Simulation summary

Q: What does DFT-PBEsol give for a sheet of MoSSe?
A: The directionally averaged hole effective mass (harmonic mean) is 0.621 m₀.

As measured, HfS2 (P-3m1) has a band gap of 2.06 eV (an indirect gap, at 20 K, by optical transmittance and thermoreflectance, on a single crystal).
Q: What does DFT-r2SCAN give for 1T-HfS2 in P-3m1?
A: The theoretical band gap is 1.16 eV.

Experimentally, Cs2AgInCl6 (cubic double perovskite (elpasolite), Fm-3m) at ambient pressure has a = 10.481 Å (powder XRD).
Q: What does DFT-PBE give for Cs2AgInCl6 double perovskite in Fm-3m (at 2 GPa)?
A: The lattice parameter along the a axis is 10.42 Å, the density ρ is 4.115 g cm⁻³, the average nearest-neighbour interatomic distance is 2.781 Å, the d_min(Cl–first shell) is 2.537 Å, the d_max from Cl to its first coordination shell is 2.673 Å and the relative volume variation is -6.394 %.

When PbFBr (P4/nmm) is measured, the volume is 22.10 Å³/atom (diffraction).
Q: What does PET-MAD-S 1.6 (machine-learned potential) give for matlockite-type PbFBr?
A: The volume is 22.5 Å³ per atom.

Experimentally, CaNi2Si (P63/mmc) has a volume of 17.16 Å³/atom (diffraction).
Q: What does DFT-PBEsol give for CaNi2Si in P63/mmc?
A: The volume is 16.5 Å³ per atom.

Task: estimate the DFT (LDA) result for ZnMg₂O₃ in P3̄m1 (+2% biaxial strain in the (0001) plane) (remark: without LO-TO splitting).
Answer: maximum zone-center phonon frequency (no LO-TO splitting) 612 cm-1

In the lab, Al0.75Ga0.25N (alloy, wurtzite, P63mc) shows a band gap of 5.25 eV (film, 300 K, deep-UV photoluminescence).
Task: estimate the DFT-PBEsol result for Al₃GaN₄ in P3m1.
Answer: theoretical direct gap E_g,dir 3.128 eV

Task: estimate the DFT-PBE result for Ge3C in P63mc.
Answer: volume 17.8 Å³ per atom

Task: estimate the PET-OMAD-S+D3(BJ) (machine-learned potential) result for zinc-blende GaSb in F-43m (-2.4% uniaxial strain along [001]).
Answer: E_strain 2.154 meV per atom and stress along the uniaxial loading direction (positive for tension) -1.020 GPa

Task: estimate the DFT-PBE result for Hg2Al3InSe8 in C2 (remark: doubtful: it includes the strain energy of another functional's geometry).
Answer: formation enthalpy -0.63 eV per atom

Q: What does SCAN give for TiZrPbSrO₆ in Pmm2 (-1.5% uniaxial strain along [001])?
A: The directionally averaged hole effective mass (harmonic mean) is 0.586 m₀.

Experiment gives Si (Fd-3m) a shear modulus of 65.97 GPa (298 K, quasi-isotropic), a Vickers hardness of 12 GPa and a longitudinal speed of sound of 8600 m/s. Experiment gives Si (diamond cubic, Fd-3m) a Poisson's ratio of 0.28 (300 K, (100) orientation). Experiment gives Si (phase not stated) a Young's modulus of 160 GPa (membrane material).
Q: What does DFT (LDA) give for 2H-Si?
A: The Hill-averaged shear modulus G_H is 62.05 GPa, the Young's modulus (Voigt–Reuss–Hill average) is 152.5 GPa, the polycrystalline Poisson's ratio ν (Hill average) is 0.229, the Vickers hardness H_V from an empirical formula is 9.369 GPa and the polycrystalline longitudinal sound velocity is 8.663 km s⁻¹.